How well do first-principles methods describe DyCr6Ge6 (P6/mmm)?

Lattice constant a. Calculations give 5.106 Å with DFT (PBE). Measurements give 5.164 Å (polycrystal, powder X-ray diffraction) and 5.159 Å (neutron diffraction).

Lattice constant c. Calculations give 8.316 Å with DFT (PBE). Measurements give 8.277 Å (polycrystal, powder X-ray diffraction) and 8.277 Å (neutron diffraction).